* CuBSe2 (C2/m): r2SCAN meta-GGA (remark: without LO-TO splitting) maximum zone-center phonon frequency (no LO-TO splitting) 1030 cm-1
* KCu2NbS4 (Ama2): r2SCAN meta-GGA (remark: signs depend on the cell's orientation) Pockels coefficient r51 -2.35 pm/V, Pockels coefficient r42 1.24 pm/V, Pockels coefficient r13 -1.18 pm/V, Pockels coefficient r23 1.13 pm/V, Pockels coefficient r33 1.05 pm/V
* gamma''-NbNi3 (I4/mmm): r2SCAN meta-GGA niobium phonon band centre 184 cm-1, nickel phonon band centre 194 cm-1
* rosiaite-type strontium metaantimonate: r2SCAN meta-GGA wavenumber of the most intense infrared band 517 cm-1, intensity of the strongest IR band 2193 km/mol, sum of IR intensities 5282 km/mol, highest polar longitudinal optical phonon frequency 693 cm-1
* Ca2CuO2F2 (I4/mmm), at 300 K: r2SCAN meta-GGA median free path of the heat carriers 10 nm, median group velocity of heat-carrying phonons 3.8 km s⁻¹, median phonon lifetime (heat-carrying modes) 2.7 ps
* Bi2(SO4)3 (bismuth sulfate) (C2/c): r2SCAN meta-GGA ω_max 1255 cm-1, highest zone-center longitudinal optical phonon frequency 1255 cm-1, mean vibrational frequency 477 cm-1, first-moment Debye temperature 914 K, largest gap in the phonon spectrum 323 cm-1, zero-point energy (ZPE) 88.6 meV atom⁻¹
* KBiSe2 (R-3m): HSE06 with spin–orbit coupling intrinsic σ/τ at 900 K 0.016 ×10¹⁸ per Ω m s
* RuP3O9 (P21/c): r2SCAN and HSE06 electronic contribution to the dielectric constant 2.55, ε_ionic 2.00, real part of the refractive index 1.60, n_max − n_min 0.053, sub-bandgap reflectance 0.053, α_el 15.9 Å³ per formula unit
* Ba2Lu2O5 (P4/mmm), p-type carriers: r2SCAN with spin–orbit coupling 900 K Seebeck coefficient when doped to 1e+18 carriers per cubic centimeter 823 μV/K, 900 K Seebeck coefficient when doped to 1e+19 carriers per cubic centimeter 625 μV/K, 900 K Seebeck coefficient when doped to 1e+20 carriers per cubic centimeter 427 μV/K, 900 K Seebeck coefficient when doped to 1e+21 carriers per cubic centimeter 234 μV/K
* ScIn3S6 (R3): r2SCAN meta-GGA position of the strongest Raman peak 224 cm-1, percentage of the total Raman spectral area in the strongest line 19, Raman scattering efficiency of the most intense mode 550 ×10⁻⁹ per cm per sr, total Raman scattering efficiency 2800 ×10⁻⁹ per cm per sr, mean optical dielectric constant 7.75
* cubic boron arsenide (F-43m): r2SCAN meta-GGA (remark: without LO-TO splitting) maximum zone-center phonon frequency (no LO-TO splitting) 697 cm-1 [lab value: highest zone-centre phonon = 698 cm⁻¹ (zinc blende, single crystal, 294 K, Raman spectroscopy)]
* ZnInON (Pmc21): r2SCAN meta-GGA vibrational contribution to the free energy at 50 K 59 meV atom⁻¹, vibrational contribution to the free energy at 100 K 56 meV atom⁻¹, vibrational contribution to the free energy at 200 K 45 meV atom⁻¹, vibrational contribution to the free energy at 298 K 25 meV atom⁻¹, vibrational contribution to the free energy at 600 K -73 meV atom⁻¹, vibrational contribution to the free energy at 1000 K -259 meV atom⁻¹
* NaIO2F2 (Cmcm), p-type carriers: HSE06 with spin–orbit coupling 300 K Seebeck coefficient when doped to 1e+18 carriers per cubic centimeter 792 μV/K, 300 K Seebeck coefficient when doped to 1e+19 carriers per cubic centimeter 593 μV/K, 300 K Seebeck coefficient when doped to 1e+20 carriers per cubic centimeter 395 μV/K, 300 K Seebeck coefficient when doped to 1e+21 carriers per cubic centimeter 198 μV/K
* Ca2ZnN2 (I4/mmm), at 300 K: r2SCAN meta-GGA cubic anharmonic force as a percentage of the harmonic force at classical thermal displacements 17, percent 4-phonon contribution to τ⁻¹ of heat-carrying phonons 6, percentage contribution of tunneling to thermal conductivity 2
* BaSc2(P2O7)2 (P-1), at 600 K: r2SCAN meta-GGA frequency at 50% cumulative lattice thermal conductivity 82 cm-1, frequency at 90% cumulative lattice thermal conductivity 408 cm-1
* MgZrN2 (Pnma): r2SCAN meta-GGA static relative permittivity 21.8
* β-silver orthovanadate: r2SCAN with spin–orbit coupling (remark: The undoped crystal's own electrons and holes change the coefficient by 10 μV/K or more up to 10¹⁸ per cm³ at 600 K and up to 10¹⁹ at 900 K, and the second set's often at heavier doping and lower temperature too. Those values, of which some even have their sign reversed, hang on the gap, and on giving electrons and holes the same relaxation time. r2SCAN usually makes a gap too narrow. HSE06 gives these bands a gap of 1.98 eV) relaxation-time-normalized electrical conductivity of the undoped crystal parallel to the a axis at 600 K 0.0030 ×10¹⁸ per Ω m s, relaxation-time-normalized electrical conductivity of the undoped crystal parallel to the a axis at 900 K 0.081 ×10¹⁸ per Ω m s, intrinsic electrical conductivity in the c direction divided by the relaxation time at 600 K 0.0026 ×10¹⁸ per Ω m s, intrinsic electrical conductivity in the c direction divided by the relaxation time at 900 K 0.071 ×10¹⁸ per Ω m s
* CuMnSbS4 (Imma), at 300 K: r2SCAN meta-GGA (remark: metallic, and in good metals electrons carry most of the heat; the lattice part leaves out scattering by electrons, so may be too high) lattice thermal conductivity κ_L of an individual 100 nm crystallite along the a axis 2.1 W/(m·K), b-axis κ_ph within one 100 nm crystallite 2.5 W/(m·K), κ_L along c in a single 100 nm grain 2.0 W/(m·K)
* NaCa3RuO6 (R-3c), at 300 K: r2SCAN meta-GGA lattice thermal conductivity along the a axis 4.3 W/(m·K), lattice thermal conductivity along the b axis 4.3 W/(m·K), c-axis lattice thermal conductivity 5.5 W/(m·K)
* RbBiSiS4 (P21/c), electrons: r2SCAN with spin–orbit coupling 600 K Seebeck coefficient when doped to 1e+18 carriers per cubic centimeter -626 μV/K, 600 K Seebeck coefficient when doped to 1e+19 carriers per cubic centimeter -428 μV/K, 600 K Seebeck coefficient when doped to 1e+20 carriers per cubic centimeter -232 μV/K, 600 K Seebeck coefficient when doped to 1e+21 carriers per cubic centimeter -59 μV/K
* rhombohedral LaCuO3: PBEsol+U wavenumber of the most intense infrared band 569 cm-1, intensity of the strongest IR band 1514 km/mol, sum of IR intensities 4838 km/mol, highest polar longitudinal optical phonon frequency 589 cm-1
* γ-palladium(II) chloride, at 600 K: r2SCAN+rVV10 frequency at 50% cumulative lattice thermal conductivity 59 cm-1, frequency at 90% cumulative lattice thermal conductivity 150 cm-1
* SrNi2TeO6 (R3), at 600 K: r2SCAN+U median free path of the heat carriers 27 nm, median group velocity of heat-carrying phonons 3.2 km s⁻¹, median phonon lifetime (heat-carrying modes) 6.1 ps
* BiAsO4 (I41/a), holes: HSE06 with spin–orbit coupling 600 K Seebeck coefficient when doped to 1e+18 carriers per cubic centimeter 727 μV/K, 600 K Seebeck coefficient when doped to 1e+19 carriers per cubic centimeter 528 μV/K, 600 K Seebeck coefficient when doped to 1e+20 carriers per cubic centimeter 332 μV/K, 600 K Seebeck coefficient when doped to 1e+21 carriers per cubic centimeter 149 μV/K